crystal  symmetry  system  functional  remark  result  measured
LaLuO3  Pnma  -1% uniaxial strain along [100]  PET-OMat-S (machine-learned potential)  -  energy relative to the unstrained cell 0.877 meV/atom; uniaxial stress, positive in tension -1.904 GPa  -
F  Cmce  at 2 GPa  PBEsol+D3(BJ)  without LO-TO splitting  highest zone-center phonon 919 cm⁻¹  -
SnHgCl6  R-3  -  TM  -  volume 25 Å³ per atom  -
LaMnCoP2  I-4m2  on the lattice of SrMnCoP2  PET-OMat-S (machine-learned potential)  -  lowest optical phonon at the zone centre (negative if imaginary) 91.72 cm⁻¹  -
Al3Cd3Sb3SO2  Cm  -  SevenNet-l3i5 (machine-learned potential)  without LO-TO splitting  highest zone-center phonon 619 cm⁻¹  -
PtRu  P4/nmm  -  DFT (LDA)  -  volume 14 Å³ per atom  -
SeO2  P212121  -  revTPSS  -  computed smallest direct gap 3.584 eV  -
Cs2TeI4  I4/mmm  -  r2SCAN+D4  -  formation energy -1.3 eV per atom  -
Pb2Si  Imma  -  DFT-PBEsol  -  formation energy 0.3 eV per atom  -
Ni2YB2C  I4/mmm  ε_biax = -2.4% in the (100) plane  r2SCAN+rVV10  -  computed band gap 0.0 eV  unstrained Ni2YB2C (I4/mmm): band gap = 0 eV (a metal, no gap)
GaInLi2Se4  I-42m  -  SevenNet-l3i5 (machine-learned potential)  -  volume 25 Å³ per atom  -
ZnCdMgS3  Cm  -  DFT-r2SCAN  -  volume 22 Å³ per atom  -
IrB  P4/nmm  -  HSEsol  -  volume 10 Å³ per atom  -
AuRb5O2Te  P4/mmm  -  HISS  -  computed smallest direct gap 2.830 eV; shear modulus (Hill average) 10.29 GPa; Young's modulus (Hill average) 26.80 GPa; elastic constant C11 40.33 GPa; elastic constant C12 9.00 GPa; elastic constant C13 14.64 GPa  -
Zn2AgSc  Fm-3m  -  DFT-r2SCAN  -  formation energy -0.3 eV per atom  -
Ag2RbCs3P2  Pm  -  r2SCAN+D4+SOC  -  formation energy -0.4 eV per atom  -
PtSrSeO6  P312  -  DFT (LDA)  doubtful: it includes the strain energy of another functional's geometry  formation energy -1.6 eV per atom  -
Bi2Se3  P-3m1  -  rev-vdW-DF2  -  computed band gap 0.4 eV  Bi2Se3 (tetradymite, R-3m): band gap = 0.27 eV (298 K)
Ga5P4Sb  Imm2  ε_biax = -0.5% in the (100) plane  DFT-HSE06  -  computed band gap 1.4 eV  -
GaVO4  F-43m  -  LDA+U  doubtful  hole mass (harmonic mean over directions) 2.875 m_e  -
V3MoS5Se3  P3m1  -  MS-PBEl  -  magnetic moment 0.2 μB per atom  -
Al3NiLa  I-4m2  -  DFT-PBEsol  -  formation energy -0.4 eV per atom  -
MnTlF6  R-3  -  PBEsol+SOC  -  density of states within about 0.2 eV of the Fermi level 0.304 states/eV per atom; largest spin moment on one atom 3.479 μB; largest orbital moment on one atom, in size 0.025 μB  -
Al2Sr2O5  C2/m  -  DFT-HSE06  -  formation energy -3.0 eV per atom  -